## titanium tungsten carbide (TiWC2) in R-3m
r2SCAN meta-GGA results
cell volume per atom: 10.2 Å3/atom

## LiGd5 in Pmma
r2SCAN meta-GGA results
cell volume per atom: 31.6 Å3/atom

## Mg2As2O7·2H2O in P21/c
r2SCAN meta-GGA results
cell volume per atom: 10.3 Å3/atom
lab value: volume = 10.29 Å³/atom (296 K, diffraction)

## Li8Ta7WO24 in P1
r2SCAN meta-GGA results
cell volume per atom: 10.2 Å3/atom

## hafnium palladium antimonide (Hf5PdSb3) in P63/mcm
r2SCAN meta-GGA results
cell volume per atom: 20.5 Å3/atom

## calcium gallium arsenide (Ca5Ga2As6) in Pbam
r²SCAN+rVV10 results
cell volume per atom: 23.5 Å3/atom
lab value: volume = 23.90 Å³/atom (diffraction)

## sodium calcium lutetium fluoride (NaCaLuF6) in Imm2
HSEsol results
cell volume per atom: 12.8 Å3/atom

## hafnium tantalum oxide (Hf15TaO32) in P1
r2SCAN meta-GGA results
cell volume per atom: 11.5 Å3/atom

## Sc2GeO5 in C2/c
HSE06 hybrid DFT results
cell volume per atom: 12.7 Å3/atom
lab value: volume = 12.69 Å³/atom (diffraction)

## doubly ordered perovskite NaYNiWO6
r2SCAN meta-GGA results
cell volume per atom: 11.3 Å3/atom
lab value: volume = 11.32 Å³/atom (300 K, diffraction)

## Na3InS3 in C2/c
r²SCAN+rVV10 results
cell volume per atom: 24.6 Å3/atom
lab value: volume = 25.03 Å³/atom (diffraction)

## BiS2 in C2/m
r²SCAN+D4 results
cell volume per atom: 24.2 Å3/atom

## zirconium nickel germanide (ZrNiGe2) in P4/nmm
r2SCAN meta-GGA results
cell volume per atom: 16.2 Å3/atom

## calcium nickel silicide (CaNi2Si3) in C2/m
r2SCAN meta-GGA results
cell volume per atom: 14.5 Å3/atom

## Mg2GaSbN4 in Pc
r²SCAN+rVV10 results
cell volume per atom: 12.8 Å3/atom

## calcium zirconium titanium oxide (Ca4Zr3TiO12) in P-1
HSE06 hybrid DFT results
cell volume per atom: 12.4 Å3/atom

## tantalum niobium oxide (TaNb2O6) in P42/mnm
HSE06 hybrid DFT results
cell volume per atom: 11.8 Å3/atom

## Fe7Ge3 in C2/m
r2SCAN meta-GGA results
cell volume per atom: 12.5 Å3/atom

## MnVO4 in C2/c
r²SCAN+U results
cell volume per atom: 12.2 Å3/atom

## Tb32ZnPo31 in Pm-3m
r²SCAN+rVV10 results
cell volume per atom: 31.3 Å3/atom

## zirconium palladium arsenide (ZrPdAs) in Pmmn
r2SCAN meta-GGA results
cell volume per atom: 17.2 Å3/atom
lab value: volume = 16.72 Å³/atom (diffraction)

## Ba3Pt4Sb4 in Immm
r²SCAN+rVV10 results
cell volume per atom: 25.3 Å3/atom

## Sc4P3Te in R-3m
r²SCAN+rVV10 results
cell volume per atom: 20.1 Å3/atom

## ordered CdSe0.25S0.75 in P-43m
r²SCAN+rVV10 results
cell volume per atom: 25.8 Å3/atom

## zinc tin fluoride (ZnSnF6) in R-3
r2SCAN meta-GGA results
cell volume per atom: 13.3 Å3/atom
lab value: volume = 13.55 Å³/atom (diffraction)

## actinium scandium aluminum nitride (AcSc11Al12N24) in Pm
r2SCAN meta-GGA results
cell volume per atom: 12.5 Å3/atom

## Hf6CN2 in P-31m, no spin
r2SCAN meta-GGA results
cell volume per atom: 15.8 Å3/atom

## Rb2TeO3 in C2/m
r2SCAN meta-GGA results
cell volume per atom: 23.4 Å3/atom
lab value: volume = 22.73 Å³/atom (diffraction)

## lanthanum iron silicide (LaFeSi2) in Cmcm
r2SCAN meta-GGA results
cell volume per atom: 18.6 Å3/atom

## vanadium arsenide (V4As3) in C2/m
r2SCAN meta-GGA results
cell volume per atom: 15.6 Å3/atom
lab value: volume = 15.09 Å³/atom (diffraction)

## scandium selenide (Sc5Se8) in C2/m
r²SCAN+rVV10 results
cell volume per atom: 24.5 Å3/atom

## yttrium gallium iridium oxide (Y17GaIr6O36) in P1
r²SCANh results
cell volume per atom: 13.4 Å3/atom